Calculations on CrHf6Mn8V (I4/mmm) (on the lattice of Ti6VCrMn8) with PET-OMat-S (machine-learned potential) yield an elastic stiffness coefficient c44 of 63.56 GPa, a Poisson's ratio ν_H in the Hill approximation of 0.363, an aggregate compressional wave velocity V_P of 5.570 km/s, a polycrystalline transverse sound velocity of 2.586 km/s and a Θ_D (elastic) of 370.5 K.

With PET-OMat-S (machine-learned potential), we obtain for PbRh4Sc2Zn (R-3m) an elastic stiffness coefficient c44 of 54.17 GPa, a Poisson's ratio ν_H in the Hill approximation of 0.316, an aggregate compressional wave velocity V_P of 4.773 km/s, a polycrystalline transverse sound velocity of 2.474 km/s and a Θ_D (elastic) of 324.8 K.

With PET-OMat-S (machine-learned potential), we obtain for Hg2MgS4Zn (R3m) an elastic stiffness coefficient c44 of 17.63 GPa, a Poisson's ratio ν_H in the Hill approximation of 0.338, an aggregate compressional wave velocity V_P of 3.907 km/s, a polycrystalline transverse sound velocity of 1.933 km/s and a Θ_D (elastic) of 223.3 K.

As measured, SnS (Pnma) has a Poisson's ratio of 0.251 (polycrystal, 97% dense, ultrasonic longitudinal and transverse speeds), a longitudinal speed of sound of 3715 m/s, or 3.715 km/s (ultrasonic pulse echo) and a transverse speed of sound of 1701 m/s, or 1.701 km/s (ultrasonic pulse echo). As measured, SnS (phase not stated) has a Debye temperature of 270 K (80 K). With PET-OMat-S (machine-learned potential), we obtain for SnS (P-6m2) an elastic stiffness coefficient c44 of 17.77 GPa, a Poisson's ratio ν_H in the Hill approximation of 0.404, an aggregate compressional wave velocity V_P of 3.501 km/s, a polycrystalline transverse sound velocity of 1.404 km/s and a Θ_D (elastic) of 161.7 K.